Calculated properties

With PBE, we obtain for a sheet of Sb2S3 an a of 3.877 Å, a lattice parameter b of 10.97 Å, an average nearest-neighbor distance ⟨d_NN⟩ of 2.522 Å, a thickness d from the bottommost to the topmost atom of 4.996 Å and an average nearest-neighbor distance around S (CN = 3) of 2.713 Å.
Calculations on substitutional Au on the Pt site in PtO (platinum(II) oxide) (P4₂/mmc) (1 of 16 replaced) with r2SCANh (remark: doubtful: the moment doesn't fit the electron count, so bands are partly filled on this k-mesh) yield a computed largest gap near E_F of 0.292 eV, a computed gap between the highest occupied and lowest unoccupied levels of 0.000 eV, a total spin moment m_s of the cell of 0.750 μ_B and a largest atomic spin magnetic moment of 0.382 μ_B. In experiments on PtO (phase not stated), the band gap is 1.3 eV (anodic passive film on the metal).
Calculations on Mn₃Ir (P6₃/mmc) with CHGNet 0.3.0 (machine-learned potential) yield a cell volume per atom of 11.8 Å³ per atom.
With PBEsol, we obtain for a neutral Sn monovacancy in Fe₃Sn (Fm3̄m) (32 atoms/cell) an average displacement of first-nearest-neighbor atoms away from the defect site of -0.493 Å and a max. displacement of host atoms of 0.882 Å.
Calculations on a neutral Ga antisite on the Mg site in inverse spinel magnesium gallate (Imma) (28 atoms/cell) with r²SCAN yield an average displacement of first-nearest-neighbor atoms away from the defect site of -0.055 Å and a max. displacement of host atoms of 0.063 Å.
With HSE06+D3(BJ), we obtain for MgCdTe2 (R3m) (under +0.75% of biaxial strain in the (0001) plane ({111} on the underlying cubic axes)) a computed largest gap near E_F of 2.222 eV and a computed gap between the highest occupied and lowest unoccupied levels of 2.222 eV.
Calculations on substitutional P on the Si site (site 3 of 8) in Ge₃Si₄ (R3m) (4.17% P substitution) with PBE0 (remark: doubtful) yield a total spin moment m_s of the cell of 0.500 μ_B and a largest atomic spin magnetic moment of 0.014 μ_B.
Calculations on In₂Te₃ (indium(III) telluride) (R3̄m) with LDA (remark: doubtful: it includes the strain energy of another functional's geometry) yield a formation energy per atom of -0.24 eV per atom. Measurements on In2Te3 (F-43m) find a formation enthalpy of -45.8 kcal/mol (298 K).
Calculations on TiSi (titanium monosilicide) (Cmmm) with PBE yield a formation energy per atom of -0.53 eV per atom. When TiSi (Pnma) is measured, the formation enthalpy is -39.2 kcal/mol, or -0.85 eV/atom (298 K).
Calculations on substitutional Sb on the As site in TaNbAsP (Imm2) (1 of 9 replaced) with PBE yield a substitution energy of 1.64 eV.
With PBEsol, we obtain for wurtzite AlP (P63mc) a computed energy gap of 1.82 eV. Experimentally, AlP (F-43m) has a band gap of 2.45 eV (300 K, indirect).
With PBEsol, we obtain for a (110) slab of zinc-blende boron phosphide (F4̄3m) (film 9.6 angstroms in thickness) (remark: doubtful: it includes the strain energy of another functional's geometry) a surface energy γ of 2.17 J m⁻².
With r²SCAN, we obtain for a (100) slab of WGeSi (I4mm) (film 9.8 angstroms in thickness) a work function φ of 4.93 eV.
With PBE, we obtain for a (001) slab of rock-salt rubidium chloride (film 6.5 angstroms in thickness) (remark: doubtful: it includes the strain energy of another functional's geometry) a surface energy γ of 0.10 J m⁻².
With r²SCAN, we obtain for a (112̄0) slab of ordered AlP₀.₅As₀.₅ (R3̄m) (film 16.4 angstroms in thickness) (remark: doubtful: it includes the strain energy of another functional's geometry) a surface energy γ of 0.84 J m⁻².
With PBEsol, we obtain for Ca4Al6O13 (I-43m) an a of 8.793 Å. Measurements on it find a = 8.821 Å (powder diffraction).
Calculations on W4S5Se3 (Pm) with HSE06 yield a computed largest gap near E_F of 1.475 eV and a computed gap between the highest occupied and lowest unoccupied levels of 1.475 eV.
Calculations on a neutral Mo monovacancy in TiMo (Cmmm) (32 atoms/cell) with r2SCAN+D3(BJ)-ATM yield a density of states within about 0.4 eV of the Fermi energy of 1.139 states/eV per atom.
With LDA, we obtain for VPtSi (F4̄3m) a density of states within about 0.2 eV of the Fermi energy of 0.864 states/eV per atom, an average v_F of 1.747 10⁵ m/s, a spin polarisation near the Fermi level of 86.11 % and a largest atomic spin magnetic moment of 0.906 μ_B.
With PBE+D3(BJ), we obtain for Bi₄TeSe₂ (C2/m) a computed energy gap of 0.00 eV.
With PBE, we obtain for a neutral In antisite on the As site (site 1 of 5) in ordered In₀.₄Ga₀.₆As (P1) (30 atoms/cell) (remark: doubtful) a total spin moment m_s of the cell of 0.444 μ_B and a largest atomic spin magnetic moment of 0.119 μ_B.
With r²SCAN, we obtain for GaAlAsSb (Pm) a cell volume per atom of 26.0 Å³ per atom.
With PBEsol, we obtain for a (001) slab of γ-TiCu (P4/nmm) (film 11.7 angstroms in thickness) a work function φ of 4.26 eV.
With r²SCAN, we obtain for a sheet of SrFI an electron affinity χ of 1.83 eV.